- AcThO2N [P-3m1]: r2SCAN+rVV10 calculated electronic band gap 2.51 eV
- α-molybdenum ditelluride, neutral vacancy on the Te sublattice (V_Te): r2SCAN+rVV10 ΔM_tot per vacancy 0.00 μ_B
- NaBaBiB2O6(001) surface [P-1, no. 2], against: Si: r2SCAN+rVV10 ionization energy (IE) calculated with a semilocal XC functional 4.68 eV, semilocal electron affinity χ = E_vac − EC 0.74 eV
- H-type La2Si2O7 [P-1], (100) surface: DFT-r2SCAN E_vac − E_VBM 6.94 eV
- Mo2CrGd2O12 [Pba2, no. 32]: DFT-r2SCAN shear modulus G 28 GPa, E 72 GPa
- Ta4AlSe9 [P3m1, no. 156]: r2SCAN+D4 bulk modulus K 29 GPa
- MnNiAl2 [P4/mmm]: DFT-r2SCAN maximum on-site magnetic moment 3.00 μ_B, volume magnetization μ0M 0.65 T, abs(P(EF)) 7 %, energy advantage of parallel spin alignment over the best alternative arrangement 12 meV per magnetic atom; vs experimental value: Ni0.5Mn0.5Al (alloy, Pm-3m): saturation moment per atom 0.385 μB (4 K, vibrating sample magnetometry)
- BaLiSb [P6_3/mmc, no. 194]: DFT-HSE06 calculated electronic band gap 1.29 eV
- Ti2CrN3(110) surface [I4/mmm, no. 139]: DFT-r2SCAN electron work function 3.25 eV
- Zn4Li13N7 [R-3m, no. 166]: DFT-r2SCAN crystal density 3.09 g/cm3, energy above the convex hull of competing phases 9 meV/atom, cohesive energy per atom 2.96 eV atom⁻¹
- Cu4Ca3SrN4 [P-4m2, no. 115]: DFT-r2SCAN shear modulus G 51 GPa, E 130 GPa
- Ba24IrSb7B8O24(10-12) surface [P-3m1, no. 164]: DFT-r2SCAN γ_surf 0.75 J m⁻²
- GaHfRh2(101) surface [I4/mmm, no. 139]: DFT-r2SCAN γ_surf 2.30 J m⁻²
- Be2PN3 [Cmc2_1, no. 36]: DFT-r2SCAN mean atomic volume 7.8 Å³/atom
- Ba6Mo5O23B [P-1, no. 2]: r2SCANh (remark: the magnetic order is undecided) maximum on-site magnetic moment 0.46 μ_B, volume magnetization μ0M 0.02 T, energy advantage of parallel spin alignment over the best alternative arrangement 0.0 meV per magnetic atom
- Al4HgO7 [C2/c, no. 15]: DFT-r2SCAN crystal density 4.68 g/cm3, energy above the convex hull of competing phases 65 meV/atom, cohesive energy per atom 5.65 eV atom⁻¹